Simulation summary

Compound; Symmetry; Case; Functional; Remark; Formation energy [eV/atom]; measured
PtNi₃Ge₄; R3, rhombohedral; -; MACE-MPA-0 (machine-learned potential); -; -0.2; -
BAl₃As₄; Amm2, orthorhombic; Imm2 order; PET-OMat-S (machine-learned potential); -; -0.2; -
TaNbN₂; P3̄m1, trigonal; -; PET-OMAD-S (machine-learned potential); -; -1.3; -
TaV₄Mo; F4̄3m, cubic; -; PET-OMAD-S (machine-learned potential); -; -0.1; -
Mg₂CuGe; F4̄3m, cubic; -; rSCAN; -; 0.1; -
Zr₂HfN₃; Immm, orthorhombic; -; PBEsol; -; -2.2; -
Ga₃O₄Cl; P4/mmm, tetragonal; -; MACE-MPA-0 (machine-learned potential); -; -1.4; -
CaSrRu2O6; Amm2; -; MACE-MPA-0 (machine-learned potential); -; -1.9; -
NiAl₉; P6̄m2, hexagonal; -; MACE-MPA-0 (machine-learned potential); -; -0.1; -
AgTiAl₂; P6̄m2, hexagonal; -; r2SCAN; -; -0.2; -
Ta₂NbBiO₁₀; Amm2, orthorhombic; -; PBE; -; -2.2; -
ScTaSiGe; Pmc2₁, orthorhombic; -; SevenNet-l3i5 (machine-learned potential); -; -0.5; -
K₂WAgBr₆; Fm3̄m, cubic; -; PET-MAD-S 1.6 (machine-learned potential); -; -1.0; -
HfVN2; P4/mmm; -; PBE; -; -1.3; -
PbAs₂CSe₅; P3m1, trigonal; -; rev-vdW-DF2; -; 0.3; -
CrCl₃; -; 2D slab; SevenNet-0 (machine-learned potential); -; -1.3; -
In₂AlN₂Sb; Imm2, orthorhombic; -; PBE; doubtful: it includes the strain energy of another functional's geometry; 0.0; -
Cd5Zn3Te8; Cm; -; LAK; doubtful: it includes the strain energy of another functional's geometry; -0.6; -
stannite Cu₂FeSnS₄; -; -; PBE; -; -0.3; formation enthalpy -417.3 kJ/mol (298.15 K, calorimetry of reaction from binary sulfides)
SnMgSeTe; R3m, rhombohedral; -; PBE+D3(BJ); -; -0.4; -
CoSnH₃; Cmcm, orthorhombic; -; LDA; -; 0.0; -
In2Ga3AlSb6; P3m1; -; PBEsol; -; -0.1; -
ZrMoO₅; Pmn2₁, orthorhombic; -; PBEsol; -; -2.6; -
Sc₄IrCuAl₂; R3̄m, rhombohedral; -; PBEsol; doubtful: it includes the strain energy of another functional's geometry; -0.5; -
Mn₂AlB₂ MAB phase; -; -; MACE-MPA-0 (machine-learned potential); -; -0.5; -
IrPd2NiSi2; P3m1; -; r2SCAN; doubtful: it includes the strain energy of another functional's geometry; -0.5; -
TiPdNi₂Ge₄; Pm, monoclinic; -; MACE-MPA-0 (machine-learned potential); -; -0.3; -
Mn2AuPdNi4; Pmmm; -; r2SCAN; doubtful: it includes the strain energy of another functional's geometry; -0.2; -
InGaAl₂N₄; P4̄2m, tetragonal; -; rev-vdW-DF2; -; -0.9; -
FeCo3Se8; R-3; -; PET-OMat-S (machine-learned potential); -; -0.3; -
Hf₂Zr₃SiCN₃; Imm2, orthorhombic; -; PET-MAD-S 1.6 (machine-learned potential); -; -1.4; -
Ga₄SbP₄As; R3m, rhombohedral; -; r2SCAN; doubtful: it includes the strain energy of another functional's geometry; -0.2; -